Calculated properties

compound  symmetry  case  lab value  theory  remark  result
CsCl-type AlSc  -  -  a = 3.388 Å  r²SCAN  -  lattice constant a 3.373 Å; density 3.114 g/cm³; mean distance to the nearest neighbour 2.921 Å; mean distance from Sc to its 8 nearest neighbours 2.921 Å
BiAlS2  No. 13  -  -  PBEsol  -  lattice constant a 8.408 Å; lattice constant b 3.504 Å; lattice constant c 6.035 Å; density 5.780 g/cm³; mean distance to the nearest neighbour 2.493 Å; β of the conventional cell 104.1 °
GaTi2Ge3  No. 38  -  -  r²SCAN  -  lattice constant a 3.668 Å; lattice constant b 3.660 Å; lattice constant c 14.18 Å; density 6.685 g/cm³; mean distance to the nearest neighbour 2.607 Å; shortest distance from Ge to its first shell of neighbours 2.589 Å
MgHgSn2P4  I-4  +1.6% uniaxial strain along [001]  -  HSE06  -  lattice constant a 5.870 Å; lattice constant c 11.72 Å; density 4.823 g/cm³; mean distance to the nearest neighbour 2.530 Å; shortest distance from Hg to its first shell of neighbours 2.575 Å; longest distance from Hg to its first shell of neighbours 2.575 Å
ordered Ge0.5Si0.5O2  No. 65  pressurized to 4 GPa  -  r²SCAN  -  lattice constant a 6.015 Å; lattice constant b 6.077 Å; lattice constant c 2.768 Å; density 5.407 g/cm³; mean distance to the nearest neighbour 1.795 Å; shortest distance from Ge to its first shell of neighbours 1.849 Å
InAsO4 (indium(III) arsenate)  No. 65  -  -  HSE06  -  lattice constant a 6.413 Å; lattice constant b 6.820 Å; lattice constant c 2.996 Å; density 6.432 g/cm³; mean distance to the nearest neighbour 1.867 Å; mean distance from In to its 6 nearest neighbours 2.126 Å
Pt2ZrSe5Te  No. 8  -  -  r2SCAN+D3(BJ)  -  lattice constant a 6.361 Å; lattice constant b 11.09 Å; lattice constant c 6.483 Å; density 7.664 g/cm³; mean distance to the nearest neighbour 2.544 Å; β of the conventional cell 107.9 °
Hf5BN4  No. 87  pressurized to 6 GPa  -  r²SCAN  -  lattice constant a 7.207 Å; lattice constant c 4.532 Å; density 13.54 g/cm³; mean distance to the nearest neighbour 2.253 Å; shortest distance from N to its first shell of neighbours 2.250 Å; longest distance from N to its first shell of neighbours 2.296 Å
Br (elemental bromine)  No. 69  pressurized to 2 GPa  -  r2SCAN+D3(BJ)  doubtful  lattice constant a 3.849 Å
La3Ga2  I4/mmm  -3% biaxial strain in the (001) plane  -  r²SCAN  -  lattice constant a 3.743 Å; lattice constant c 20.18 Å; density 6.533 g/cm³; mean distance to the nearest neighbour 3.212 Å; shortest distance from La to its first shell of neighbours 3.188 Å; longest distance from La to its first shell of neighbours 4.349 Å
GeS2  Fdd2  -  a = 11.66, b = 22.34, c = 6.86 Å (diffraction, on the paper's own axes), density 2.94 g/cm³ (orthorhombic, single crystal)  r²SCAN  -  lattice constant a 11.27 Å; lattice constant b 22.70 Å; density 2.722 g/cm³; mean distance to the nearest neighbour 2.226 Å; shortest distance from S to its first shell of neighbours 2.224 Å; longest distance from S to its first shell of neighbours 2.230 Å
In2ZnZr  No. 123  pressurized to 1.5 GPa  -  r²SCAN  -  lattice constant a 4.297 Å; lattice constant c 4.265 Å; density 8.142 g/cm³; mean distance to the nearest neighbour 3.027 Å; mean distance from the In site to its 12 nearest neighbours 3.031 Å